Calculated properties

Within DFT (PBEsol), gallium(III) arsenide (+0.75% shear deformation between [110] and [001]) is found to have a calculated band gap of 0.35 eV. Measurements on unstrained GaAs (sphalerite, F-43m) find a band gap of 1.43 eV (at Γ).
Within PET-OMAD-S (machine-learned potential), omega-phase titanium (pressurized to 12 GPa) is found to have a shear modulus (Hill average) of 59.46 GPa, a Young's modulus (Hill average) of 156.7 GPa, an elastic constant C11 of 253.9 GPa, an elastic constant C12 of 115.8 GPa, an elastic constant C13 of 79.47 GPa and an elastic constant C33 of 237.5 GPa. Experimentally, Ti (P6/mmm) at ambient pressure has a shear modulus of 60 GPa (polycrystal, resonant ultrasound), a Young's modulus of 152 GPa (polycrystal, resonant ultrasound), a C11 of 178.9 GPa (300 K, measured polycrystal stiffness), a C12 of 90.2 GPa (300 K, measured polycrystal stiffness), a C13 of 60.8 GPa (300 K, measured polycrystal stiffness) and a C33 of 228.4 GPa (300 K, measured polycrystal stiffness).
ordered Sc<sub>0.5</sub>Al<sub>0.5</sub>N (R-3m, no. 166) was studied in DFT (PBEsol), where its elastic constant C33 equals 509.7 GPa, its elastic constant C44 equals 143.7 GPa, its Poisson's ratio (Hill average) equals 0.220, its longitudinal speed of sound in a polycrystal equals 10.24 km/s, its transverse speed of sound in a polycrystal equals 6.137 km/s and its elastic Debye temperature equals 946.6 K.
magnesium telluride (F-43m, no. 216) was studied in DFT (r2SCAN), where its hole mass (harmonic mean over directions) equals 0.466 m_e.
cubic strontium dichloride was studied in PET-OMAD-S (machine-learned potential) (remark: without LO-TO splitting), where its top optical phonon equals 178 cm-1.
HfVNb<sub>2</sub>N<sub>4</sub> (P-6m2, no. 187) was studied in DFT (PBEsol), where its elastic constant C33 equals 642.2 GPa, its elastic constant C44 equals 157.4 GPa, its Poisson's ratio (Hill average) equals 0.256, its longitudinal speed of sound in a polycrystal equals 7.667 km/s, its transverse speed of sound in a polycrystal equals 4.391 km/s and its elastic Debye temperature equals 670.3 K.
Within DFT (PBEsol), LaYRu<sub>4</sub>Si<sub>4</sub> (Cmmm, no. 65) is found to have a volume of 16.8 Å³/atom.
NaCl-type cadmium(II) selenide was studied in PET-MAD-S 1.6 (machine-learned potential), where its volume equals 22.9 Å³/atom. In experiments on CdSe (P63mc), the volume is 28.05 Å³/atom (diffraction).
Within MACE-MPA-0 (machine-learned potential), ordered In<sub>0.5</sub>Ga<sub>0.5</sub>Sb (P4/mmm, no. 123) (remark: without LO-TO splitting) is found to have a top optical phonon of 121 cm-1.
Li<sub>5</sub>Mg<sub>3</sub> (Cmmm, no. 65) was studied in DFT (LDA) (remark: doubtful: the cell and its end members may not have kept one structure), where its energy of mixing from Mg and Li in the P63/mmc structure equals -53.52 meV/atom.
Within SCAN, BeCdSSe (P3m1, no. 156) (biaxially strained by -1.2% in the (0001) plane) is found to have a calculated band gap of 1.34 eV.
Within Stillinger-Weber (force field), Zn2SeTe (P-4m2) (+1% uniaxial strain along [001]) is found to have an energy relative to the unstrained cell of 0.506 meV/atom and a uniaxial stress, positive in tension of 0.633 GPa.
Within PBEsol on HSE06 bands + spin-orbit coupling, MgZnO2 (P4/mmm) (+3% shear strain between [001] and [100]) is found to have an electron mobility at 300 K (mean over directions) of 315.8 cm²/(V s).
elemental sodium (Im-3m, no. 229) (pressurized to 2 GPa) was studied in DFT (r2SCAN), where its density of states within about 0.2 eV of the Fermi level equals 0.401 states/eV per atom, its mean Fermi velocity equals 11.59 10⁵ m/s, its Drude plasma energy (mean over directions) equals 6.651 eV and its resistivity times mean free path, ρλ (mean over directions) equals 12.57 10⁻¹⁶ Ω m². When Na (bcc, Im-3m) at ambient pressure is measured, the plasma energy is 5.71 eV (optical).
NiAs-type PtSb (P6<sub>3</sub>/mmc, no. 194) was studied in DFT (PBEsol) (remark: without LO-TO splitting), where its top optical phonon equals 188 cm-1.
C14 CaMg<sub>2</sub> was studied in DFT (LDA), where its volume equals 26.4 Å³/atom. Experiment gives CaMg2 (P63/mmc) a volume of 28.62 Å³/atom (diffraction).
Ru2AlSi (P4/mmm) (2 + 2 superlattice) was studied in DFT (PBEsol), where its energy of formation equals -0.72 eV/atom.
Within DFT (PBEsol), alpha-aluminum trifluoride (biaxially strained by -3% in the (0001) plane) (remark: without LO-TO splitting) is found to have a top optical phonon of 686 cm-1.
Within DFT (PBEsol), rock-salt NaCl (Fm-3m) (+1.5% biaxial strain in the (001) plane) is found to have a calculated band gap of 4.95 eV. As measured, unstrained NaCl (NaCl type, Fm-3m) has a band gap of 8.5 eV.
Within PET-MAD-S 1.6 (machine-learned potential), CuIr<sub>3</sub> (Pm-3m, no. 221) is found to have a shear modulus (Hill average) of 109.4 GPa, a Young's modulus (Hill average) of 288.6 GPa, a highest zone-centre vibration of the computed cell of 188.3 cm⁻¹, an energy of mixing from Ir and Cu in the Fm-3m structure of 226.6 meV/atom, a Poisson's ratio (Hill average) of 0.319 and a longitudinal speed of sound in a polycrystal of 4.622 km/s.
Within DFT (PBEsol), ordered AlP<sub>0.5</sub>As<sub>0.5</sub> (P3m1, no. 156) (biaxially strained by -2.4% in the (11-20) plane) is found to have a calculated band gap of 1.10 eV.
Within DFT (PBEsol), CsCl-type PdCu (pressurized to 10 GPa) is found to have a mean Fermi velocity of 3.765 10⁵ m/s, a Drude plasma energy (mean over directions) of 6.223 eV and a resistivity times mean free path, ρλ (mean over directions) of 8.014 10⁻¹⁶ Ω m².
TaVGe (P3m1) was studied in DFT (PBEsol), where its density equals 10.51 g/cm³, its mean distance to the nearest neighbour equals 2.574 Å, its lattice constant a equals 3.107 Å, its lattice constant c equals 5.754 Å and its mean distance from the Ge site to its 6 nearest neighbours equals 2.625 Å.
Within DFT (PBEsol), alpha-germanium monotelluride (pressurized to 1 GPa) (remark: doubtful: the gap is so narrow that the bands may be inverted) is found to have a mean electron mass of 0.07 m_e.